Calculated properties

Hf4FeC3P2 in P21/m, (10-1) surface by r²SCAN → vacuum work function 4.16 eV
Pt2Al3Si in Pn-3m, no. 224, (111) face by r²SCAN → vacuum work function 4.51 eV
1T-NiTe2 in P-3m1, (0001) surface, no spin by r2SCAN+rVV10 → vacuum work function 4.72 eV; vs lab value: work function 4.5 eV (single crystal, (0001) face, 300 K, low-energy cutoff in two-photon photoemission)
Ta3BN in Cmcm, (130) surface by r²SCAN → vacuum work function 4.06 eV